Relaxed structures from a DFT study of Ba on Ta's site in LiTaO3 (R3c)

They can include metastable forms and reference structures, such as a clean host or a free molecule. Learned potentials proposed many of the starting structures, and made any amorphous part.

A periodic cell (BaLi16O48Ta15, charge +1), relaxed in HSE06:
80
Lattice="5.1374 -8.8982 0 -5.1374 -8.8982 0 -5.1374 -2.9661 -9.201" pbc="T T T"
Li -2.538 -7.458 -9.188
Li -5.144 -11.9 -9.086
Li -0.065 -11.946 -8.933
Ta -5.12 -6.029 -8.572
Ta -5.113 -14.876 -8.473
Ta -7.765 -10.481 -8.456
Ta -2.564 -10.448 -8.402
O -4.421 -4.527 -7.788
O -6.787 -15.106 -7.574
O -1.659 -15.14 -7.631
O -1.649 -11.806 -7.619
O -4.14 -7.315 -7.555
O -4.185 -19.378 -7.538
O -4.118 -16.16 -7.495
Li -7.693 -13.467 -7.485
O -4.511 -13.341 -7.49
O -4.212 -10.673 -7.455
O -6.962 -8.958 -7.498
O -1.925 -8.868 -7.465
O -6.77 -11.77 -7.405
Li -2.55 -13.407 -7.116
Li -5.051 -8.993 -6.854
Li -0.02 -9.012 -6.79
Ta -2.468 -16.485 -6.359
Ta -2.549 -7.47 -6.24
Ta -5.155 -11.957 -6.116
Ba 0.153 -12.101 -5.742
O -2.862 -14.689 -5.28
O -1.635 -13.913 -5.329
O -3.354 -5.816 -5.349
O -3.623 -17.486 -5.224
O -5.714 -10.38 -5.191
O -0.824 -9.99 -5.165
O -3.585 -8.695 -5.2
O -6.078 -7.74 -5.217
O -6.08 -13.321 -5.133
O -3.521 -12.108 -5.111
O -1.024 -7.414 -5.136
Li -2.445 -18.845 -4.588
Li -2.62 -10.346 -4.635
Li -0.13 -15.059 -4.442
Li 0.014 -5.97 -4.402
O -2.775 -2.84 -4.284
Ta -5.104 -8.953 -3.869
Ta -0.119 -8.869 -3.876
Ta -2.555 -4.812 -3.933
Ta -2.671 -13.272 -3.663
O 0.875 -13.63 -3.029
O 0.657 -7.255 -2.951
O -2.075 -2.977 -3.017
O -1.66 -18.056 -2.949
O -4.32 -13.561 -2.903
O -1.794 -11.785 -2.95
O -4.094 -10.252 -2.928
O 0.932 -10.133 -2.883
O -4.546 -7.388 -2.918
O -1.637 -14.631 -2.802
O -1.679 -9.036 -2.783
O -1.619 -5.918 -2.82
Li 2.543 -7.39 -2.285
Li 0.089 -11.911 -2.196
Li -0.009 -2.971 -2.232
Li -2.626 -7.466 -2.143
Ta -2.551 -10.382 -1.566
Ta 2.487 -10.289 -1.571
Ta -0.01 -14.886 -1.534
Ta 0.027 -6.068 -1.49
O -3.556 -11.796 -0.743
O 1.517 -11.684 -0.653
O -0.677 -4.456 -0.726
O -1.002 -1.806 -0.745
O -1.013 -16.16 -0.589
O -0.587 -13.313 -0.62
O -3.228 -8.909 -0.566
O 1.869 -8.814 -0.62
O -0.972 -7.343 -0.551
O -3.468 -6.181 -0.642
O 1.653 -6.151 -0.566
O -0.972 -10.607 -0.538
Li -2.552 -4.429 -0.19

A periodic cell (BaLi16O48Ta15, net moment 1 μB), relaxed in HSE06 with forces of up to 0.20 eV/Å left:
80
Lattice="5.1374 -8.8982 0 -5.1374 -8.8982 0 -5.1374 -2.9661 -9.201" pbc="T T T"
Li -5.149 -11.892 -9.114
Li -0.03 -11.908 -8.92
Ta -5.116 -14.881 -8.477
Ta -7.733 -10.384 -8.452
Ta -5.162 -6.023 -8.543
Ta -2.566 -10.457 -8.394
Li -7.675 -13.406 -7.913
O -4.426 -4.53 -7.8
O -4.215 -19.343 -7.632
O -6.804 -15.091 -7.576
O -1.685 -15.108 -7.585
O -1.646 -11.785 -7.586
O -4.15 -16.18 -7.506
O -4.537 -13.337 -7.502
O -4.226 -10.67 -7.468
O -7.03 -8.887 -7.477
O -1.937 -8.864 -7.469
O -4.165 -7.312 -7.537
O -6.803 -11.739 -7.398
Li -2.514 -13.35 -6.877
Li -5.116 -8.977 -6.87
Li -0.023 -8.993 -6.8
Ta -2.551 -16.345 -6.23
Ta -2.557 -7.453 -6.247
Ta -5.185 -11.968 -6.132
Ba 0.351 -12.024 -5.792
O -1.318 -13.712 -5.266
O -3.352 -5.855 -5.291
O -3.637 -17.574 -5.235
O -3.173 -14.808 -5.195
O -3.536 -12.124 -5.161
O -5.713 -10.37 -5.206
O -0.847 -10.02 -5.159
O -3.592 -8.696 -5.201
O -6.118 -7.723 -5.181
O -1.018 -7.438 -5.152
O -6.081 -13.327 -5.121
Li -2.628 -10.404 -4.674
Li -2.404 -18.842 -4.6
Li -0.104 -15.009 -4.469
Li 0.101 -5.989 -4.476
O -2.715 -2.837 -4.219
Ta -5.1 -8.946 -3.88
Ta -0.12 -8.892 -3.886
Ta -2.538 -4.825 -3.919
Ta -2.642 -13.36 -3.774
O 0.9 -13.627 -3.004
O -1.838 -11.836 -2.975
O -2.017 -3.004 -2.951
O -1.66 -18.074 -2.946
O -4.287 -13.588 -2.908
O -4.12 -10.268 -2.931
O 0.915 -10.166 -2.875
O -4.531 -7.41 -2.906
O 0.651 -7.305 -2.927
O -1.626 -14.673 -2.801
O -1.686 -9.046 -2.799
O -1.613 -5.942 -2.818
Li 2.544 -7.41 -2.262
Li 0.06 -11.93 -2.217
Li 0.022 -3.011 -2.224
Li -2.615 -7.482 -2.113
Ta -2.567 -10.4 -1.608
Ta 2.485 -10.302 -1.567
Ta -0.025 -14.891 -1.549
Ta 0.048 -6.051 -1.515
O -3.565 -11.78 -0.716
O -3.463 -6.173 -0.67
O -0.673 -4.454 -0.712
O -1.019 -1.8 -0.719
O -1.007 -16.171 -0.585
O -0.602 -13.326 -0.623
O 1.511 -11.691 -0.643
O -3.181 -8.939 -0.552
O 1.874 -8.823 -0.619
O -0.963 -7.319 -0.552
O 1.66 -6.152 -0.574
O -1.001 -10.621 -0.531
Li -2.557 -4.451 -0.086
Li 2.584 -4.49 -0.012

A periodic cell (BaLi16O48Ta15, charge -1), relaxed in HSE06 with forces of up to 0.23 eV/Å left:
80
Lattice="5.1374 -8.8982 0 -5.1374 -8.8982 0 -5.1374 -2.9661 -9.201" pbc="T T T"
Li -7.67 -7.415 -9.17
Li 0.001 -11.882 -8.911
Ta -5.171 -14.857 -8.507
Ta -2.602 -10.329 -8.532
Ta -5.082 -5.969 -8.494
Ta -7.756 -10.376 -8.411
Li -2.603 -13.385 -7.988
O -1.699 -11.733 -7.798
O -4.324 -4.506 -7.721
O -4.221 -19.421 -7.602
O -4.506 -13.268 -7.603
O -4.122 -16.107 -7.522
O -6.782 -15.01 -7.541
O -6.695 -11.709 -7.474
O -4.226 -10.545 -7.541
O -7.103 -8.821 -7.503
O -1.928 -8.812 -7.547
O -4.132 -7.285 -7.507
O -1.589 -14.959 -7.428
Li -5.173 -8.873 -6.902
Li -0.053 -9.078 -6.799
Li -2.631 -4.395 -6.825
Ta -5.151 -11.895 -6.272
Ta -2.609 -16.243 -6.163
Ta -2.514 -7.398 -6.192
Ba -0.309 -12.277 -5.815
O -3.393 -11.989 -5.283
O -3.165 -5.833 -5.266
O -3.568 -17.579 -5.199
O -3.322 -14.77 -5.163
O -5.93 -13.209 -5.172
O -5.706 -10.352 -5.228
O -0.812 -10.014 -5.188
O -3.573 -8.635 -5.175
O -6.095 -7.692 -5.24
O -0.931 -7.499 -5.198
O -3.114 -3.154 -5.169
Li -7.7 -10.331 -4.687
Li -4.834 -6.349 -4.628
Li -2.577 -10.232 -4.53
Li -0.063 -5.999 -4.464
O -1.098 -14.115 -4.162
Ta -2.886 -13.218 -3.924
Ta -5.167 -8.948 -3.913
Ta -0.033 -8.923 -3.908
Ta -2.509 -4.361 -3.9
O -1.952 -11.812 -3.002
O 0.985 -10.261 -2.957
O -4.538 -7.334 -2.964
O -1.657 -17.995 -2.948
O -1.627 -14.614 -2.902
O -4.334 -13.464 -2.857
O 1.018 -13.5 -2.875
O -4.143 -10.199 -2.921
O 0.624 -7.314 -2.936
O -1.54 -5.807 -2.918
O -1.646 -9.079 -2.839
O -1.836 -2.923 -2.827
Li 2.471 -7.453 -2.265
Li -2.538 -7.421 -2.28
Li -0.054 -11.875 -2.244
Li -0.033 -2.942 -2.115
Ta 0.123 -14.838 -1.58
Ta -2.585 -10.352 -1.578
Ta 2.565 -10.375 -1.64
Ta -0.086 -6.003 -1.573
O -1.006 -16.036 -0.689
O -0.585 -13.279 -0.655
O -3.584 -11.754 -0.721
O 1.897 -8.828 -0.716
O 1.647 -6.119 -0.713
O -0.94 -10.623 -0.648
O -3.204 -8.864 -0.605
O -1.004 -7.301 -0.59
O -3.425 -6.135 -0.634
O -0.668 -4.445 -0.597
O -0.995 -1.701 -0.581
O 1.602 -11.633 -0.548
Li -2.571 -13.377 -0.062
Li -0.005 -8.921 -0.06

A periodic cell (BaLi16O48Ta15, charge -2, net moment 1 μB), relaxed in HSE06:
80
Lattice="5.1374 -8.8982 0 -5.1374 -8.8982 0 -5.1374 -2.9661 -9.201" pbc="T T T"
Li -5.14 -11.855 -9.161
Li -2.57 -7.456 -9.169
Li -0.026 -11.88 -8.886
Ta -5.135 -14.84 -8.471
Ta -7.729 -10.4 -8.453
Ta -2.584 -10.377 -8.479
Ta -5.099 -5.956 -8.498
O -1.702 -11.763 -7.699
O -4.375 -4.5 -7.686
O -4.204 -19.367 -7.631
O -1.666 -15.111 -7.598
O -4.143 -16.15 -7.517
O -6.782 -15.013 -7.547
O -4.472 -13.303 -7.546
O -6.66 -11.707 -7.514
O -4.212 -10.584 -7.51
O -7.042 -8.874 -7.501
O -1.946 -8.805 -7.541
O -4.133 -7.268 -7.517
Li -2.541 -13.368 -6.981
Li -5.101 -8.909 -6.897
Li -2.599 -4.402 -6.863
Li -0.041 -8.97 -6.845
Ta -2.548 -16.342 -6.219
Ta -5.113 -11.921 -6.167
Ta -2.523 -7.374 -6.163
Ba -0.066 -11.97 -5.752
O -1.4 -13.876 -5.304
O -3.227 -5.83 -5.269
O -3.579 -17.615 -5.242
O -3.26 -14.859 -5.165
O -5.93 -13.279 -5.165
O -3.429 -12.078 -5.231
O -5.683 -10.359 -5.198
O -0.919 -9.857 -5.191
O -3.568 -8.657 -5.189
O -6.078 -7.698 -5.222
O -0.932 -7.397 -5.174
O -2.92 -3.112 -5.173
Li -7.633 -10.288 -4.575
Li -2.648 -10.319 -4.58
Li -5.086 -6.091 -4.549
Li 0.002 -5.938 -4.416
Ta -5.124 -8.917 -3.891
Ta -0.045 -8.868 -3.89
Ta -2.514 -4.394 -3.895
Ta -2.646 -13.354 -3.79
O -1.633 -18.033 -2.95
O 0.892 -13.516 -3.04
O -1.844 -11.815 -3.019
O 0.99 -10.233 -3
O -4.27 -13.519 -2.91
O -4.087 -10.209 -2.938
O -4.528 -7.346 -2.948
O 0.663 -7.293 -2.945
O -1.54 -5.794 -2.912
O -1.637 -14.631 -2.792
O -1.616 -9.038 -2.781
O -1.885 -2.974 -2.769
Li 0.035 -11.856 -2.192
Li -2.558 -7.36 -2.232
Li 2.52 -7.405 -2.218
Li -0.001 -2.975 -2.178
Ta 0.01 -14.834 -1.586
Ta -2.556 -10.352 -1.572
Ta 2.578 -10.372 -1.582
Ta -0.037 -5.978 -1.576
O -3.561 -11.748 -0.717
O 1.899 -8.812 -0.71
O -3.458 -6.131 -0.679
O -0.632 -4.421 -0.651
O -0.98 -16.102 -0.622
O -0.59 -13.28 -0.633
O 1.543 -11.666 -0.625
O -0.929 -10.613 -0.62
O -3.206 -8.888 -0.593
O -1.004 -7.277 -0.619
O 1.631 -6.134 -0.646
O -0.953 -1.683 -0.618
Li -2.52 -4.419 -0.013

A periodic cell (BaLi16O48Ta15, charge -3), relaxed in HSE06 with forces of up to 0.12 eV/Å left:
80
Lattice="5.1374 -8.8982 0 -5.1374 -8.8982 0 -5.1374 -2.9661 -9.201" pbc="T T T"
Li -5.152 -11.836 -9.193
Li -2.579 -7.454 -9.192
Li -7.663 -7.413 -9.188
Li 0.004 -11.865 -8.919
Ta -5.137 -14.834 -8.486
Ta -7.698 -10.366 -8.482
Ta -2.585 -10.389 -8.479
Ta -5.12 -5.947 -8.482
O -4.203 -19.327 -7.705
O -1.71 -11.776 -7.697
O -4.352 -4.498 -7.703
O -6.781 -15.019 -7.552
O -4.472 -13.305 -7.557
O -4.148 -16.164 -7.55
O -1.669 -15.079 -7.539
O -6.657 -11.706 -7.535
O -4.215 -10.578 -7.518
O -7.051 -8.856 -7.52
O -1.943 -8.807 -7.544
O -4.141 -7.264 -7.515
Li -2.515 -13.352 -6.881
Li -5.138 -8.899 -6.92
Li -0.026 -8.947 -6.88
Li -2.585 -4.408 -6.877
Ta -2.619 -16.29 -6.17
Ta -5.126 -11.929 -6.173
Ta -2.521 -7.382 -6.17
Ba 0.01 -11.873 -5.801
O -3.611 -17.669 -5.267
O -3.44 -12.094 -5.264
O -3.213 -5.827 -5.274
O -3.402 -14.914 -5.178
O -1.252 -13.753 -5.166
O -5.93 -13.29 -5.178
O -5.682 -10.356 -5.208
O -0.994 -9.843 -5.171
O -3.588 -8.648 -5.2
O -6.121 -7.689 -5.206
O -0.94 -7.397 -5.172
O -2.871 -3.105 -5.161
Li -2.686 -10.367 -4.573
Li -7.626 -10.273 -4.577
Li -5.074 -6.049 -4.58
Li 0.002 -5.934 -4.414
Ta -2.551 -13.415 -3.89
Ta -5.137 -8.902 -3.905
Ta -0.06 -8.879 -3.892
Ta -2.516 -4.403 -3.889
O -1.642 -18.043 -2.954
O 0.909 -13.515 -3.019
O -1.883 -11.823 -3.015
O 0.982 -10.253 -3.01
O -4.099 -10.2 -2.952
O -4.525 -7.346 -2.959
O -4.249 -13.569 -2.926
O 0.654 -7.335 -2.923
O -1.538 -5.798 -2.922
O -1.645 -14.681 -2.755
O -1.615 -9.037 -2.765
O -1.868 -2.983 -2.757
Li 0.004 -11.868 -2.23
Li -2.538 -7.355 -2.211
Li 2.504 -7.423 -2.206
Li 0.046 -3.019 -2.21
Ta -0.005 -14.844 -1.592
Ta -2.567 -10.374 -1.591
Ta 2.58 -10.388 -1.589
Ta 0.003 -5.935 -1.612
O -3.578 -11.749 -0.715
O 1.901 -8.821 -0.715
O -3.449 -6.126 -0.713
O -0.966 -16.124 -0.608
O -0.597 -13.289 -0.636
O 1.545 -11.677 -0.629
O -0.931 -10.624 -0.629
O -3.2 -8.896 -0.611
O -0.998 -7.251 -0.642
O 1.639 -6.142 -0.638
O -0.634 -4.413 -0.638
O -0.962 -1.677 -0.605

A periodic cell (BaLi16O48Ta15, charge -2, net moment 1 μB), relaxed in HSE06:
80
Lattice="5.1374 -8.8982 0 -5.1374 -8.8982 0 -5.1374 -2.9661 -9.201" pbc="T T T"
Li -5.16 -11.843 -9.179
Li -7.688 -7.417 -9.161
Li 0.005 -11.826 -8.905
Ta -5.142 -14.83 -8.475
Ta -7.685 -10.371 -8.489
Ta -2.604 -10.402 -8.499
Ta -5.134 -5.9 -8.457
O -4.193 -19.334 -7.715
O -1.698 -11.753 -7.687
O -4.466 -13.307 -7.556
O -1.967 -8.792 -7.607
O -4.383 -4.475 -7.629
O -4.142 -16.164 -7.545
O -1.668 -15.073 -7.522
O -6.773 -15.029 -7.527
O -6.652 -11.706 -7.537
O -4.221 -10.581 -7.524
O -7.053 -8.855 -7.517
O -4.16 -7.259 -7.501
Li -5.156 -17.809 -6.981
Li -2.503 -13.339 -6.874
Li -5.162 -8.926 -6.901
Li -2.594 -4.395 -6.852
Ta -2.619 -16.306 -6.17
Ta -5.122 -11.931 -6.171
Ta -2.598 -7.424 -6.224
Ba -0.033 -11.75 -5.759
O -3.438 -12.082 -5.265
O -1.042 -9.661 -5.305
O -3.177 -5.88 -5.255
O -3.61 -17.69 -5.248
O -3.39 -14.921 -5.167
O -1.235 -13.7 -5.184
O -5.932 -13.3 -5.186
O -5.7 -10.369 -5.201
O -3.621 -8.681 -5.226
O -6.124 -7.684 -5.199
O -0.963 -7.551 -5.163
O -2.916 -3.157 -5.181
Li -7.608 -10.324 -4.591
Li -2.728 -10.348 -4.56
Li -5.087 -6.031 -4.576
Li -0.004 -5.939 -4.434
Ta -2.543 -13.42 -3.9
Ta -5.156 -8.904 -3.895
Ta -2.512 -4.423 -3.892
Ta 0.038 -8.828 -3.795
O 0.924 -13.533 -3.017
O -1.875 -11.807 -3.038
O 0.976 -10.288 -3.017
O -4.519 -7.358 -2.961
O -1.654 -18.049 -2.947
O -4.244 -13.568 -2.917
O -4.094 -10.196 -2.948
O 0.711 -7.343 -2.91
O -1.502 -5.826 -2.947
O -1.625 -14.671 -2.774
O -1.57 -9.063 -2.798
O -1.864 -2.982 -2.774
Li -0.002 -11.902 -2.204
Li -2.527 -7.375 -2.228
Li 2.567 -7.404 -2.18
Li 0.057 -2.999 -2.239
Ta 0.012 -14.848 -1.59
Ta -2.565 -10.39 -1.591
Ta 2.597 -10.411 -1.576
Ta -0.013 -5.873 -1.58
O -3.579 -11.737 -0.687
O 1.897 -8.834 -0.722
O -0.983 -7.247 -0.654
O -3.435 -6.128 -0.717
O 1.633 -6.137 -0.655
O -0.973 -16.129 -0.628
O -0.584 -13.291 -0.638
O 1.555 -11.683 -0.624
O -0.927 -10.635 -0.629
O -3.174 -8.895 -0.629
O -0.655 -4.394 -0.614
O -0.949 -1.67 -0.591
Li -2.555 -13.402 -0.027

A periodic cell (BaLi16O48Ta15, charge +3), relaxed in DD-RSH-CAM with forces of up to 0.15 eV/Å left:
80
Lattice="5.1374 -8.8982 0 -5.1374 -8.8982 0 -5.1374 -2.9661 -9.201" pbc="T T T"
Li -0.008 -11.868 -8.949
Ta -7.746 -10.427 -8.533
Ta -2.526 -10.399 -8.53
Ta -5.156 -5.891 -8.533
Ta -5.145 -14.838 -8.407
O -4.19 -19.352 -7.644
O -1.639 -15.131 -7.597
O -1.707 -11.753 -7.641
O -6.64 -11.655 -7.594
O -2.006 -8.824 -7.601
O -4.394 -4.509 -7.636
O -4.222 -10.527 -7.539
O -7.007 -8.889 -7.541
O -4.196 -7.3 -7.54
O -4.128 -16.113 -7.412
O -6.759 -15.077 -7.42
O -4.543 -13.317 -7.418
Li -5.196 -17.777 -7.12
Li -2.566 -13.417 -7.118
Li -7.662 -13.322 -7.111
Li -5.144 -8.904 -6.883
Ta -2.486 -16.505 -6.308
Ta -5.028 -11.704 -6.307
Ta -2.776 -7.41 -6.306
Ba -0.003 -11.866 -5.805
O -2.84 -14.657 -5.283
O -1.632 -13.872 -5.316
O -6.438 -12.94 -5.277
O -0.919 -9.451 -5.319
O -1.001 -8.012 -5.275
O -2.588 -3.392 -5.317
O -3.536 -17.588 -5.151
O -3.564 -12.074 -5.15
O -5.733 -10.314 -5.221
O -3.626 -8.714 -5.222
O -6.068 -7.685 -5.22
O -3.181 -5.952 -5.156
Li -7.517 -10.342 -4.494
Li -2.713 -10.247 -4.497
Li -5.197 -6.125 -4.499
Li -0.026 -5.937 -4.281
Ta -5.145 -8.904 -3.869
Ta -2.679 -13.259 -3.686
Ta 0.134 -8.864 -3.685
Ta -2.611 -4.594 -3.681
O -4.365 -13.551 -2.976
O 0.781 -13.528 -3.024
O -1.837 -11.73 -3.018
O 1.036 -10.357 -3.017
O 0.72 -7.255 -2.978
O -1.511 -5.908 -2.974
O -1.643 -18.118 -2.935
O -4.049 -10.163 -2.936
O -4.594 -7.324 -2.94
O -1.669 -14.548 -2.759
O -1.489 -9.096 -2.762
O -1.995 -3.07 -2.766
Li -2.537 -16.29 -2.267
Li -2.565 -7.469 -2.273
Li -0.048 -2.957 -2.27
Li -0.008 -11.873 -2.101
Ta -0.012 -14.843 -1.54
Ta -2.573 -10.383 -1.544
Ta 2.568 -10.394 -1.539
Ta -0.005 -5.939 -1.49
O -3.57 -11.763 -0.716
O 1.87 -8.836 -0.719
O -1 -7.265 -0.658
O -3.455 -6.111 -0.714
O 1.641 -6.137 -0.658
O -0.656 -4.413 -0.661
O -1.012 -16.144 -0.63
O -0.567 -13.308 -0.554
O -3.196 -8.864 -0.63
O -0.941 -1.709 -0.627
O 1.526 -11.641 -0.547
O -0.97 -10.66 -0.547
Li -0.073 -8.907 -0.05
Li -2.536 -13.41 -0.049
Li -2.539 -4.394 -0.046

A periodic cell (BaLi16O48Ta15, charge +2, net moment 1 μB), relaxed in DD-RSH-CAM with forces of up to 0.12 eV/Å left:
80
Lattice="5.1374 -8.8982 0 -5.1374 -8.8982 0 -5.1374 -2.9661 -9.201" pbc="T T T"
Li -5.17 -11.873 -9.137
Li -0.048 -11.825 -8.954
Ta -7.741 -10.456 -8.496
Ta -2.614 -10.408 -8.52
Ta -5.147 -5.881 -8.53
Ta -5.143 -14.833 -8.432
O -1.704 -11.768 -7.72
O -4.201 -19.348 -7.64
O -1.645 -15.129 -7.607
O -2.013 -8.833 -7.607
O -4.209 -7.312 -7.551
O -4.416 -4.519 -7.595
O -6.757 -15.09 -7.465
O -4.508 -13.316 -7.477
O -6.67 -11.69 -7.518
O -4.228 -10.623 -7.517
O -7.007 -8.909 -7.514
O -4.119 -16.115 -7.441
Li -5.203 -17.774 -7.164
Li -2.574 -13.411 -7.161
Li -7.713 -13.325 -6.905
Li -5.127 -9.002 -6.876
Ta -2.478 -16.491 -6.317
Ta -2.774 -7.413 -6.337
Ta -5.101 -11.86 -6.174
Ba -0.163 -11.828 -5.808
O -2.849 -14.662 -5.276
O -1.641 -13.886 -5.33
O -0.918 -9.42 -5.32
O -1.013 -7.987 -5.28
O -2.953 -3.17 -5.269
O -3.542 -17.544 -5.15
O -6.108 -13.172 -5.167
O -5.722 -10.346 -5.198
O -3.63 -8.706 -5.237
O -6.063 -7.684 -5.222
O -3.148 -5.928 -5.225
O -3.488 -12.046 -5.149
Li -7.562 -10.32 -4.528
Li -2.733 -10.231 -4.506
Li -5.134 -6.104 -4.505
Li -0.043 -5.789 -4.328
Ta -5.145 -8.9 -3.878
Ta -2.511 -4.519 -3.796
Ta -2.658 -13.245 -3.685
Ta 0.135 -8.823 -3.689
O 0.878 -13.53 -3.073
O -1.811 -11.722 -3.005
O 1.033 -10.31 -3.01
O -4.566 -7.326 -2.954
O 0.718 -7.22 -2.981
O -1.511 -5.867 -2.955
O -1.633 -18.083 -2.939
O -4.31 -13.517 -2.924
O -4.036 -10.149 -2.937
O -1.632 -14.534 -2.783
O -1.494 -9.064 -2.769
O -1.946 -3.018 -2.793
Li -2.571 -7.419 -2.282
Li -0.023 -2.938 -2.258
Li -2.527 -16.253 -2.235
Li 0.048 -11.896 -2.137
Ta 0.015 -14.844 -1.562
Ta 2.581 -10.388 -1.562
Ta -2.548 -10.366 -1.546
Ta -0.032 -5.935 -1.491
O -3.56 -11.736 -0.707
O 1.874 -8.824 -0.746
O -3.45 -6.132 -0.694
O 1.626 -6.134 -0.66
O -0.661 -4.405 -0.661
O -1.012 -16.098 -0.644
O -0.541 -13.286 -0.598
O 1.547 -11.639 -0.58
O -0.952 -10.635 -0.558
O -3.194 -8.867 -0.613
O -0.991 -7.263 -0.618
O -0.93 -1.694 -0.629
Li -2.513 -13.42 -0.086
Li -2.548 -4.399 -0.083

A periodic cell (BaLi16O48Ta15, charge +1), relaxed in DD-RSH-CAM with forces of up to 0.12 eV/Å left:
80
Lattice="5.1374 -8.8982 0 -5.1374 -8.8982 0 -5.1374 -2.9661 -9.201" pbc="T T T"
Li -7.675 -16.356 -9.197
Li -5.146 -11.898 -9.097
Li -0.063 -11.948 -8.931
Ta -5.12 -6.03 -8.571
Ta -5.112 -14.875 -8.473
Ta -7.757 -10.478 -8.46
Ta -2.569 -10.449 -8.405
O -4.42 -4.532 -7.803
O -6.778 -15.12 -7.572
O -1.643 -15.148 -7.618
O -1.653 -11.8 -7.631
O -4.131 -7.299 -7.555
O -4.173 -19.381 -7.549
O -4.104 -16.139 -7.492
Li -7.685 -13.471 -7.523
O -4.528 -13.343 -7.486
O -4.206 -10.684 -7.452
O -6.978 -8.952 -7.493
O -1.943 -8.877 -7.454
O -6.764 -11.76 -7.409
Li -2.549 -13.407 -7.119
Li -5.05 -8.996 -6.862
Li -0.019 -9.028 -6.793
Ta -2.469 -16.484 -6.354
Ta -2.552 -7.468 -6.24
Ta -5.159 -11.957 -6.116
Ba 0.156 -12.108 -5.771
O -2.845 -14.69 -5.277
O -1.641 -13.908 -5.318
O -3.333 -5.822 -5.332
O -3.619 -17.481 -5.224
O -5.704 -10.383 -5.188
O -3.594 -8.683 -5.2
O -6.089 -7.751 -5.214
O -6.089 -13.304 -5.123
O -3.532 -12.12 -5.108
O -0.808 -9.992 -5.15
O -1.035 -7.428 -5.132
Li -2.447 -18.855 -4.581
Li -2.617 -10.341 -4.649
Li -0.139 -15.069 -4.443
Li -0.01 -5.973 -4.402
O -2.785 -2.846 -4.263
Ta -5.105 -8.955 -3.875
Ta -0.112 -8.864 -3.873
Ta -2.554 -4.807 -3.928
Ta -2.675 -13.276 -3.667
O 0.884 -13.645 -3.025
O -2.099 -2.98 -3.007
O -1.65 -18.079 -2.95
O -4.31 -13.57 -2.897
O -1.816 -11.788 -2.945
O -4.084 -10.232 -2.927
O 0.939 -10.115 -2.877
O -4.573 -7.391 -2.92
O 0.641 -7.249 -2.948
O -1.636 -14.612 -2.797
O -1.662 -9.045 -2.779
O -1.613 -5.901 -2.819
Li 2.542 -7.382 -2.296
Li 0.088 -11.912 -2.196
Li -2.622 -7.466 -2.157
Li -0.002 -2.969 -2.228
Ta -2.55 -10.379 -1.566
Ta 2.488 -10.286 -1.571
Ta -0.013 -14.888 -1.536
Ta 0.026 -6.064 -1.488
O -3.564 -11.783 -0.749
O 1.508 -11.665 -0.651
O -3.475 -6.197 -0.651
O -0.662 -4.457 -0.719
O -1.016 -1.823 -0.744
O -1.021 -16.139 -0.584
O -0.565 -13.317 -0.616
O -3.204 -8.908 -0.567
O 1.883 -8.814 -0.624
O 1.642 -6.161 -0.561
O -0.985 -10.623 -0.531
O -0.973 -7.325 -0.549
Li -2.548 -4.426 -0.205

A periodic cell (BaLi16O48Ta15, net moment 1 μB), relaxed in DD-RSH-CAM with forces of up to 0.15 eV/Å left:
80
Lattice="5.1374 -8.8982 0 -5.1374 -8.8982 0 -5.1374 -2.9661 -9.201" pbc="T T T"
Li -5.154 -11.893 -9.123
Li -0.026 -11.906 -8.928
Ta -5.12 -14.882 -8.476
Ta -5.16 -6.023 -8.539
Ta -2.57 -10.457 -8.395
Ta -7.733 -10.375 -8.449
Li -7.671 -13.407 -7.923
O -4.425 -4.524 -7.813
O -4.212 -19.346 -7.644
O -6.804 -15.106 -7.578
O -1.666 -15.118 -7.565
O -1.643 -11.777 -7.597
O -4.139 -16.158 -7.498
O -4.558 -13.335 -7.498
O -4.224 -10.677 -7.468
O -7.048 -8.887 -7.474
O -1.957 -8.872 -7.46
O -4.156 -7.297 -7.532
O -6.796 -11.729 -7.399
Li -2.506 -13.347 -6.882
Li -5.125 -8.974 -6.877
Li -0.023 -9 -6.809
Ta -2.562 -16.339 -6.215
Ta -2.554 -7.457 -6.247
Ta -5.185 -11.965 -6.133
Ba 0.378 -12.002 -5.808
O -1.277 -13.688 -5.262
O -3.329 -5.86 -5.283
O -3.642 -17.578 -5.227
O -3.163 -14.811 -5.188
O -3.538 -12.14 -5.168
O -5.705 -10.374 -5.204
O -3.604 -8.684 -5.202
O -6.128 -7.732 -5.173
O -6.086 -13.309 -5.116
O -0.835 -10.025 -5.15
O -1.028 -7.454 -5.149
Li -2.624 -10.405 -4.69
Li -2.405 -18.851 -4.598
Li -0.094 -15.02 -4.473
Li 0.097 -5.995 -4.498
O -2.719 -2.843 -4.2
Ta -5.103 -8.949 -3.88
Ta -0.121 -8.897 -3.883
Ta -2.531 -4.823 -3.91
Ta -2.656 -13.368 -3.776
O 0.91 -13.644 -3.001
O -1.866 -11.843 -2.977
O -1.655 -18.095 -2.947
O -4.284 -13.594 -2.907
O -4.112 -10.248 -2.931
O 0.921 -10.148 -2.864
O -4.556 -7.409 -2.907
O 0.637 -7.299 -2.927
O -2.039 -3.005 -2.947
O -1.621 -14.66 -2.805
O -1.675 -9.061 -2.788
O -1.605 -5.929 -2.81
Li 2.542 -7.404 -2.275
Li 0.055 -11.934 -2.227
Li 0.024 -3.008 -2.225
Li -2.612 -7.486 -2.128
Ta -2.574 -10.404 -1.605
Ta 2.486 -10.302 -1.561
Ta -0.022 -14.891 -1.545
Ta 0.046 -6.049 -1.516
O -3.579 -11.774 -0.72
O -3.461 -6.189 -0.679
O -0.66 -4.454 -0.704
O -1.031 -1.826 -0.716
O -1.021 -16.148 -0.584
O -0.583 -13.326 -0.621
O 1.495 -11.676 -0.64
O -3.156 -8.936 -0.553
O 1.883 -8.818 -0.62
O 1.65 -6.16 -0.571
O -1.013 -10.641 -0.527
O -0.968 -7.307 -0.548
Li -2.556 -4.447 -0.09
Li -2.554 -13.387 -0.025
